Computed values

Compound & Symmetry & Case & Method & Theoretical band-gap energy [eV] & lab value \\
\hline
CoY & Cmcm & - & HSE06 & 0.00 & - \\
ZrTi2V6 & C2/m & at 15 GPa & BLYP & 0.00 & - \\
MgGeN$_{2}$ & R$\bar{3}$m & under uniaxial strain of +1% in the [1$\bar{1}$00] direction, other dimensions fixed & DD-r2SCANH & 4.31 & MgGeN2 (Pna21): band gap = 4.28 eV (film, optical transmittance) \\
Cu$_{7}$Pt$_{2}$ & Immm & - & optB86b-vdW & 0.00 & - \\
Ni$_{5}$S & C2/m & - & HSE06 & 0.00 & - \\
C$_{10}$H$_{14}$FeN$_{4}$O$_{12}$ & P$\bar{1}$ & P = 8 GPa & HSE06 & 1.42 & - \\
SnF$_{4}$ & C2/c & - & HISS & 6.68 & - \\
C$_{2}$F$_{3}$N & Cmc2$_{1}$ & P = 3 GPa & HSE06+D3 & 8.71 & - \\
ordered Na$_{0.5}$Li$_{0.5}$Sn$_{2}$Cl$_{5}$ & I422 & - & HSE06@PBE & 3.63 & - \\
Y$_{2}$Sr$_{2}$O$_{5}$ & P4/mmm & - & PBEsol & 2.11 & - \\
CdSe & Fm$\bar{3}$m & - & WC & 0.00 & CdSe (hexagonal (α)): band gap = 1.7 eV (direct) \\
Ti3Mo5 & P4/mmm & -1.2% biaxial strain in the (110) plane & HSE03 & 0.00 & - \\
CdZn$_{2}$Hg$_{3}$S$_{3}$Se$_{3}$ & Cm & - & HSE06 & 0.94 & - \\
CaScIrPt & Amm2 & on the lattice of CaLaIrPt & PBEsol+SOC & 0.00 & - \\
Pt$_{5}$Ni & P4/mmm & - & PBEsol & 0.00 & - \\
GeSi$_{4}$C$_{2}$ & R3m & under biaxial strain of +0.5% in the (0001) plane & GFN1-xTB (tight binding) & 0.00 & - \\
ordered Mg$_{0.25}$Cd$_{0.25}$Zn$_{0.5}$O & R3m & under biaxial strain of +3% in the (11$\bar{2}$0) plane & LDA & 0.31 & - \\
SnGeSeTe & R3m & +1% uniaxial strain along [0001] & HSE06 & 0.34 & - \\
perovskite ScYO$_{3}$ & - & -1% axial strain in the [001] direction & HSE12s & 6.72 & ScYO3 (amorphous): band gap = 6.0 eV (film) \\
ordered Si$_{0.125}$Ge$_{0.875}$ & P$\bar{4}$m2 & P = 3 GPa & LDA & 0.31 & - \\
PtCoGeSi$_{3}$ & R3m & - & rVV10 & 0.00 & - \\
Ti4InN2S & P-6m2 & - & PBEsol+DMFT & 0.00 & - \\
Mo3Pt5 & Pmm2 & +3.6% uniaxial strain along [100] & HSE06 & 0.00 & - \\
AuNiZrSi$_{2}$ & I$\bar{4}$m2 & - & HSE06 & 0.00 & - \\